Computed values

sodium lithium sulfide NaLiS$_2$ in P3m1, P3m1-type order, 75% pairs of dissimilar atoms
functional: PBE+D4
remark: doubtful
directionally averaged hole effective mass (harmonic mean): 0.886 m_e

FeNi$_2$ intermetallic in I4/mmm
functional: GGA-PBEsol
E$_f$: 0.0 eV atom⁻¹

Ge1 Hf2 N4 in Pm
functional: GGA-PBEsol
electron effective mass: 0.41 m_e

quartz (silica) in P3$_1$21, under uniaxial strain of +2% in the [0001] direction
functional: GW (G0W0@PBE)
theoretical smallest direct gap: 9.152 eV
expt.: unstrained SiO2 (P42/mnm): optical gap 8.75 eV (single crystal, 290 K, optical absorption threshold)

K1 Na1 Nb1 O6 Ta1 in R3
functional: r2SCAN+rVV10
theoretical bandgap energy: 2.7 eV

Mo4 S3 Se5 in Cm, under uniaxial strain of -1% in the [010] direction
functional: rev-vdW-DF2
remark: doubtful
electron effective mass: 0.61 m_e

W3VSe8 in P3m1
functional: DFT-LDA
remark: doubtful: it includes the strain energy of another functional's geometry
E$_f$: -0.6 eV atom⁻¹

wurtzite SiGe in P6$_3$mc, under uniaxial strain of -1.5% in the [1-100] direction
functional: GFN1-xTB (tight binding)
theoretical smallest direct gap: 1.097 eV